Q: What does GGA-PBEsol give for strontium magnesium tungsten oxide (Sr2MgWO6) in I4/m (-2% (001) biaxial strain) (remark: doubtful)?
A: The hole effective mass (harmonic mean over directions) is 5.956 m₀.

Task: estimate the GGA-PBEsol result for a sheet of Hf2ZrS6 (-2% biaxial strain in its plane).
Answer: computed direct band gap 0.923 eV

Task: estimate the GW (G0W0 from PBE) result for LiNbO2 in P63/mmc (+1% biaxial strain in the (0001) plane).
Answer: computed direct band gap 2.335 eV

Experimentally, NiAs (Cmc21) has a volume of 14.27 Å³/atom (diffraction).
Task: estimate the PET-OMat-S (machine-learned potential) result for NiAs in Cmc21 (remark: doubtful).
Answer: cell volume per atom 14.4 Å^3/atom

Q: What does GGA-PBEsol give for CdInGaSe4 in P222?
A: The enthalpy of formation is -0.55 eV per atom.

Q: What does GGA-PBEsol give for Sc2Cl3Br3 in Pm?
A: The enthalpy of formation is -1.97 eV per atom.

When unstrained ZnO (P63mc) is measured, the hole mass is 0.59 m_e (overall value).
Task: estimate the RPBE result for rock-salt ZnO in Fm-3m (-0.8% (001) biaxial strain) (remark: doubtful).
Answer: hole effective mass (harmonic mean over directions) 0.790 m₀

Q: What does GGA-PBE give for zinc tin oxide (ZnSnO3) in R3c (+1% (0001) biaxial strain)?
A: The cell volume per atom is 11.9 Å^3/atom.